formula  space group  system  theory  remark  workfunction [eV]  experiment
Ta₂Te₃  -  I incorporated on the Te sublattice (I_{Te}) (site 1 of 3) in a sheet, substituted fraction x = 1/18  r2SCAN+SOC  doubtful  4.4  -
(100)-oriented tetragonal SrNbIr surface  P4/nmm, #129  6.8 Å thick film  DFT-LDA  -  2.6  -
(100)-oriented monoclinic Pt₇Sn₃ surface  C2/m, #12  15.2 Å thick film  r2SCAN meta-GGA  -  4.5  -
(110)-oriented tetragonal MnIr₂Al₃ surface  P4/mmm, #123  8.3 Å thick film  mBEEF  -  5.0  -
Ba₂Pt  -  (11-20) thin film, with a thickness of about 9 Å  r2SCAN meta-GGA  -  2.3  -
(110)-oriented orthorhombic Fe₂CoNi surface  Pmmm, #47  6.1 Å thick film  r2SCAN meta-GGA  -  5.0  -
monoclinic V₂CrS₆  C2/m, #12  two-dimensional crystal, 2-layer  rVV10  -  5.8  -
(110)-oriented tetragonal Sc₄PdGa₃ surface  P4/mmm, #123  11.7 Å thick film  r2SCAN+SOC  -  3.9  -
(101)-oriented tetragonal Ta₂Ge surface  I4/mcm, #140  6.0 Å thick film  HISS  -  4.0  -
(110)-oriented cubic Rh₂CoAl surface  Fm-3m, #225  6.3 Å thick film  HSE06 hybrid DFT  doubtful  4.6  -
Hf₂ZrS₄Se₂  -  neutral Zr vacancy (V_{Zr}) in a sheet, supercell size: 36 atoms  DFT (PBEsol)  -  6.2  -
Ta6Ni7  R-3m  (10-11) surface, 4.1 Å film  r2SCAN meta-GGA  -  4.2  -
Ir₅CoAl₄  -  (110) thin film, around 8 angstroms thick, outermost cobalt swapped out for nickel  r2SCAN meta-GGA  -  5.0  -
RhPt  -  (10-11) film, about 9 Å thick ({533} on the underlying cubic axes), with Ni for the outermost Pt  HSE06 hybrid DFT  doubtful  4.7  -
(100)-oriented tetragonal RuSn₂ surface  I4/mcm, #140  6.4 Å thick film  DFT (PBEsol)  -  4.1  -
Ba₂Ag  -  (100) thin film, around 12 angstroms thick, outermost silver swapped out for zinc  AM05  -  1.1  -
Ti5Rh4Pt  P4/mmm  (110) surface, 4.1 Å film  DFT (PBEsol)  -  4.2  -
(110)-oriented cubic Y₂ZnIn surface  Fm-3m, #225  10.3 Å thick film  r2SCAN meta-GGA  -  3.7  -
Mg5In2Sn2  C2/m  (001) surface, 6.2 Å film  r2SCAN meta-GGA  -  3.9  -
(110)-oriented cubic AgInSn surface  F-43m, #216  4.7 Å thick film  r2SCAN meta-GGA  -  4.3  -
rhombohedral titanium(IV) telluride (TiTe₂)  R-3m, #166  two-dimensional crystal, 4-layer  r2SCAN+D3(BJ)  -  5.0  TiTe2 (1T-CdI2 type, P-3m1): work function 5.5 eV ((001) face, very-low-energy electron diffraction)
(10-10)-oriented hexagonal PtAs surface  P6₃/mmc, #194  13.4 Å thick film  r2SCAN+D3(BJ)  -  4.9  -
(10-11)-oriented rhombohedral Hf₂C surface  R-3m, #166  11.1 Å thick film  MVS  -  3.1  -
(010)-oriented monoclinic ScCoTiSi₂ surface  C2/m, #12  5.8 Å thick film  r2SCAN+rVV10  -  4.2  -
(010)-oriented orthorhombic Al₂B₃As₃Sb₂ surface  Imm2, #44  7.5 Å thick film  DFT (PBEsol)  doubtful: the cells may differ in a second way, such as a distortion that only some of them made, so their differences needn't come from the stated change  4.4  -
Sc3RhCo2  P4/mmm  (110) surface, 8.8 Å film  DFT (PBEsol)  -  4.1  -
CoAu5In4  Cm  (010) surface, 8.8 Å film  HSE06 hybrid DFT  doubtful  4.3  -
Mg3IrCu  Cmcm  (100) surface, 4.4 Å film  HSE06 hybrid DFT  -  3.4  -
(101)-oriented tetragonal Sc₈InS₄ surface  I4/m, #87  6.9 Å thick film  MVS  -  3.2  -
(001)-oriented orthorhombic MgTi₄N₅ surface  Immm, #71  22.4 Å thick film  r2SCAN+rVV10  -  3.3  -
(100)-oriented orthorhombic K₂PtAs₂ surface  Cmcm, #63  9.5 Å thick film  HISS  -  3.1  -
(001)-oriented orthorhombic Ti₃SiC surface  Pnma, #62  17.6 Å thick film  r2SCAN meta-GGA  -  4.0  -